First-principles data

Experimentally, CuInSe2 (I-42d) has an ionisation energy of 5.65 eV (single crystal, (011) face, photoelectron spectroscopy). With PBEsol, we obtain for the (11-20) surface of CuInSe2 [R3m] (4.1 Å film) a VBM depth below vacuum of 5.32 eV.
With PBEsol, we obtain for tin replacing indium (Sn_{In}) (site 1 of 2) in rhombohedral In2Ga3N5 (indium gallium nitride) [#160] (25% Sn) a cell length a of 3.308 Å, a c-axis lattice parameter of 41.27 Å, an average of the 4 shortest interatomic distances from the doping site of 2.139 Å and a per-atom volume change ΔV/V_0 of 0.428 %.
With r²SCAN, we obtain for Sn2CGe [P-4m2] a density of electronic states g(E) within roughly 0.4 eV on either side of the Fermi level of 0.124 states/eV per atom.
Calculations on the (11-20) surface of MgZnO2 [P3m1] (8.2 Å film) with PBEsol+D3 (remark: doubtful: it includes the strain energy of another functional's geometry) yield a surface formation energy of 1.62 J/m^2.
Calculations on K2MnTe2 [Ibam] with HSE06 yield a largest local magnetic moment (spin contribution) of 4.454 μ_B.
Calculations on the trigonal TiSiC2(11-20) surface [#156] (6.4 Å film) with WC yield an electron affinity (EA) of 3.51 eV.
Calculations on a sheet of O3I [P-1] (2 layers) with PBE+D3(BJ) yield an average nearest-neighbour interatomic distance of 1.869 Å, a thickness d from the bottommost to the topmost atom of 7.459 Å and a mean interlayer distance of 4.910 Å.
Calculations on a neutral missing oxygen atom (v_{O}) in cubic titanium orthosilicate [#216] (24-atom cell, from the pure elements) with SevenNet-l3i5 (machine-learned potential) yield a formation energy E_f of 5.76 eV.
Calculations on the (0001) surface of Rh2O3 [R-3c] (4.6 Å film) with PBEsol yield an average nearest-neighbour interatomic distance of 1.917 Å, a film thickness measured between the outermost atomic centers of 3.301 Å and a minimum interatomic distance of 1.894 Å.
Calculations on Cu substituting for Zn (site 2 of 2) in HgCdZn2S4 [P3m1] (1 in 8) with PBEsol yield a calculated largest gap near E_F of 0.680 eV and a calculated energy gap between occupied and unoccupied states of 0.000 eV.
With r²SCAN, we obtain for neutral titanium on the tantalum site (Ti_{Ta}) in monoclinic TiNb2TaC4 (titanium niobium tantalum carbide) [#10] (32-atom cell, from the pure elements) a formation energy E_f of -0.67 eV.
With PBE, we obtain for Ba2SrZr2SnO9 [Cmmm] an atomic volume of 14.7 Å³ per atom.
Calculations on the (0001) face of hexagonal LiZn3 intermetallic [#194] (6.4 Å film) with PBEsol+D3(BJ) yield a density of electronic states g(E) within roughly 0.2 eV on either side of the Fermi level of 0.381 states/eV per atom.
With PBE, we obtain for monoclinic InGaBAl3P6 [#8] (remark: doubtful: it includes the strain energy of another functional's geometry) an alloy formation enthalpy from the Cm parent compounds InGa2Al3P6 and InB2Al3P6 of 30.54 meV per atom.
With WC, we obtain for PtAu [P4/mmm] (remark: doubtful) a density of electronic states g(E) within roughly 0.4 eV on either side of the Fermi level of 0.810 states/eV per atom.
With optB88-vdW, we obtain for the (001) face of cubic MoAl12 intermetallic [#204] (11.3 Å film) a workfunction of 4.09 eV.
Calculations on the wurtzite tin carbide(11-20) surface [#186] (7.1 Å film, hydrogen-capped) with PBE0@PBE yield an electron affinity (EA) of 1.34 eV.
With PBEsol, we obtain for a neutral fluorine interstitial defect (F_{i}) in trigonal PbGe7 (lead germanide) [#156] (32-atom cell) a density of electronic states g(E) within roughly 0.4 eV on either side of the Fermi level of 0.164 states/eV per atom.
Calculations on magnesium replacing aluminum (Mg_{Al}) (site 1 of 2) in trigonal AlBN2 [#156] (under -2% of biaxial strain in the (0001) plane (on the ordered crystal's own axes), 1 in 8) with PBEsol (remark: doubtful) yield a cell spin magnetic moment of 0.242 μ_B and a largest local magnetic moment (spin contribution) of 0.055 μ_B.
Calculations on RuRhAl2 [P4/mmm] with PBE (remark: without LO-TO splitting) yield a maximum zone-center phonon frequency (no LO-TO splitting) of 382 1/cm.
Calculations on the (10-10) surface of EuIn2Bi2 [P-3m1] (13.9 Å film) with PBEsol yield an average nearest-neighbour interatomic distance of 3.071 Å, a film thickness measured between the outermost atomic centers of 12.15 Å and a minimum interatomic distance of 2.970 Å.
Calculations on the (11-20) face of trigonal HgZnS2 (mercury zinc sulfide) [#156] (7.9 Å film) with PBEsol yield a surface formation energy of 0.25 J/m^2.
With MACE-MPA-0 (machine-learned potential), we obtain for monoclinic MgCd4ZnO6 (magnesium cadmium zinc oxide) [#8] a Voigt–Reuss–Hill shear modulus of 50.20 GPa, a Hill-averaged Young's modulus of 133.7 GPa, a Γ-point frequency of the computational cell's topmost phonon branch of 471.5 1/cm and an alloy formation enthalpy from the C2/m parent compounds Mg5ZnO6 and Cd5ZnO6 of 25.67 meV per atom.
With r²SCAN, we obtain for the orthorhombic BaPd2SbBi(010) surface [#25] (12.2 Å film) a density of electronic states g(E) within roughly 0.2 eV on either side of the Fermi level of 0.514 states/eV per atom.